DFT results

Within r²SCAN, VNb3Mg2N6 (space group P63/mcm, hexagonal) (remark: the magnetic order is undecided) is found to have a largest atom-resolved magnetic moment of 0.83 μB, a saturation magnetisation μ_0M_s of 0.00 T, a magnitude of the spin polarization at the Fermi level of 0.00 % and an energy of the lowest non-ferromagnetic order relative to the ferromagnetic state of -4 meV per magnetic atom. HfNiYN3 (space group C2/m, monoclinic) was studied in r²SCAN, where its largest atom-resolved magnetic moment equals 1.10 μB, its saturation magnetisation μ_0M_s equals 0.29 T and its magnitude of the spin polarization at the Fermi level equals 41 %. Within r²SCAN, Mn6Si2B (space group P-62m, hexagonal) is found to have a largest atom-resolved magnetic moment of 3.04 μB, a saturation magnetisation μ_0M_s of 1.91 T, a magnitude of the spin polarization at the Fermi level of 0.00 % and an energy of the lowest non-ferromagnetic order relative to the ferromagnetic state of 31 meV per magnetic atom. Within r2SCAN+U, WMn2O5 (space group Pbca, orthorhombic) is found to have a largest atom-resolved magnetic moment of 4.14 μB, a saturation magnetisation μ_0M_s of 0.00 T and an energy of the lowest non-ferromagnetic order relative to the ferromagnetic state of -18 meV per magnetic atom. FePdAs (space group P21/m) was studied in r²SCAN, where its largest atom-resolved magnetic moment equals 2.63 μB, its saturation magnetisation μ_0M_s equals 0.00 T, its magnitude of the spin polarization at the Fermi level equals 0.00 % and its energy of the lowest non-ferromagnetic order relative to the ferromagnetic state equals -57 meV per magnetic atom. Within r²SCAN, MnTi11O4 (space group P63/mmc, hexagonal) is found to have a largest atom-resolved magnetic moment of 3.67 μB, a saturation magnetisation μ_0M_s of 0.00 T, a magnitude of the spin polarization at the Fermi level of 0.00 % and an energy of the lowest non-ferromagnetic order relative to the ferromagnetic state of -44 meV per magnetic atom. Within r2SCAN+rVV10, Bi2WO7 (space group C2) is found to have a largest atom-resolved magnetic moment of 0.56 μB and a saturation magnetisation μ_0M_s of 0.00 T. AgMg2(PO4)2 (space group P-1) was studied in r²SCAN (remark: the magnetic order is undecided), where its largest atom-resolved magnetic moment equals 0.48 μB, its saturation magnetisation μ_0M_s equals 0.00 T and its energy of the lowest non-ferromagnetic order relative to the ferromagnetic state equals -1 meV per magnetic atom. Fe6Ba2O11 (space group P321, trigonal) was studied in r2SCAN+U, where its largest atom-resolved magnetic moment equals 3.65 μB, its saturation magnetisation μ_0M_s equals 0.00 T and its energy of the lowest non-ferromagnetic order relative to the ferromagnetic state equals -274 meV per magnetic atom. Sr2YCoO5 (space group P21) was studied in r2SCAN+U, where its largest atom-resolved magnetic moment equals 2.79 μB, its saturation magnetisation μ_0M_s equals 0.00 T and its energy of the lowest non-ferromagnetic order relative to the ferromagnetic state equals -7 meV per magnetic atom. CrPdSe3 (space group P21/m, monoclinic) was studied in r2SCAN+rVV10, where its largest atom-resolved magnetic moment equals 2.79 μB, its saturation magnetisation μ_0M_s equals 0.00 T, its magnitude of the spin polarization at the Fermi level equals 0.00 % and its energy of the lowest non-ferromagnetic order relative to the ferromagnetic state equals -22 meV per magnetic atom. Within r2SCAN+U+rVV10, RuZrNi2Cl12 (space group P312, trigonal) (remark: the magnetic order is undecided) is found to have a largest atom-resolved magnetic moment of 1.67 μB, a saturation magnetisation μ_0M_s of 0.06 T and an energy of the lowest non-ferromagnetic order relative to the ferromagnetic state of -11 meV per magnetic atom. Fe3CrB3 (space group Pnma, orthorhombic) was studied in r²SCAN, where its largest atom-resolved magnetic moment equals 2.39 μB, its saturation magnetisation μ_0M_s equals 1.52 T, its magnitude of the spin polarization at the Fermi level equals 18 % and its energy of the lowest non-ferromagnetic order relative to the ferromagnetic state equals 48 meV per magnetic atom. Fe2GeO5 (space group C2/c, monoclinic) was studied in r²SCAN, where its largest atom-resolved magnetic moment equals 3.72 μB, its saturation magnetisation μ_0M_s equals 0.00 T and its energy of the lowest non-ferromagnetic order relative to the ferromagnetic state equals -215 meV per magnetic atom. Within r²SCAN, Ru2SiO6 (space group Pnma, orthorhombic) is found to have a largest atom-resolved magnetic moment of 0.73 μB, a saturation magnetisation μ_0M_s of 0.00 T and an energy of the lowest non-ferromagnetic order relative to the ferromagnetic state of -91 meV per magnetic atom. Cr2As (space group P4/nmm, tetragonal) was studied in r2SCAN+rVV10, where its largest atom-resolved magnetic moment equals 3.28 μB, its saturation magnetisation μ_0M_s equals 0.00 T, its magnitude of the spin polarization at the Fermi level equals 0.00 % and its energy of the lowest non-ferromagnetic order relative to the ferromagnetic state equals -322.9 meV per magnetic atom. Experiment gives it an ordered moment of 0.4 μB (for Cr, neutron diffraction).